Formula	Space group	System	Method	Remark	Computed band-gap energy [eV]	experiment
AgC2N3	Pnma, No. 62	-1% isotropic strain within the (001) plane	DFT-HSE06	-	4.79	-
ordered Mg0.5Cd0.5O	C2/c, No. 15	-	DFT-HSE06	-	2.53	-
fergusonite LaNbO4	C2/c, No. 15	-2.4% isotropic strain within the (001) plane	DD-PBE0	-	5.65	unstrained LaNbO4 (monoclinic fergusonite, C2/c): band gap 4.35 eV (powder, UV-vis diffuse reflectance)
AuAs3O8	C2/m	-	AM05	doubtful: it relaxed to a cell whose proportions differ from the given one's by over 8%	0.14	-
Cu2GeO3	Imm2, No. 44	-	DFT-PBEsol	-	0.00	-
KNaMg2As2	P4mm	-	MN15	-	2.93	-
V5Ga	Cmmm, No. 65	-	r2SCAN+D3(BJ)-ATM	-	0.00	-
ZrSiO4	I4_1/amd, No. 141	+1.5% isotropic strain within the (110) plane	LC-ωPBE	-	12.16	unstrained ZrSiO4 (I41/amd): band gap 7.1 eV (estimate from synchrotron-excited luminescence spectra)
Ir2CuZn	P4mm, No. 99	+1.5% strain along the [100] axis, no transverse cell relaxation	DFT-PBEsol	-	0.00	-
Ta2AuMg	P4/mmm, No. 123	same cell size and shape as Ta2AuAl	DFT-PBEsol	-	0.00	-
BaSrMgMoO6	F-43m, No. 216	at p = 10 GPa	r2SCAN+SOC	-	2.53	-
IrCoAl2	Fm-3m, No. 225	-	DFT-HSE06	-	0.00	-
Cs3F2Br	P-3m1, No. 164	-	PBEsol+D3	-	4.31	-
TiMoPtAl	Pmmm, No. 47	-	rSCAN	-	0.00	-
Zn3MoO6	R3, No. 146	+2% isotropic strain within the (0001) plane	RS-DDH	-	3.83	-
Sn2Ge2Te3Se5	P1, No. 1	-	HISS	-	1.35	-
Rb2AuH5	I4mm, No. 107	+2.4% isotropic strain within the (001) plane	HISS+SOC	-	2.94	-
InAlPSb	R3m, No. 160	same cell size and shape as InGaPSb	vdW-DF-cx	-	0.00	-
V3Cr	Immm, No. 71	-	DFT-r2SCAN	-	0.00	-
Ag2NiSn	P4/mmm, No. 123	-	DFT-HSE06	-	0.00	-
Hg2Br3I	Pmm2	-	GW (G0W0@r2SCAN)	-	2.50	-
YAgS2	P2/m, No. 10	-	DFT-HSE06	-	3.01	-
Zr3MoPd2Si3	Amm2, No. 38	-	DFT-HSE06	-	0.00	-
Sc2InSe	R-3m, No. 166	-	WC	-	0.00	-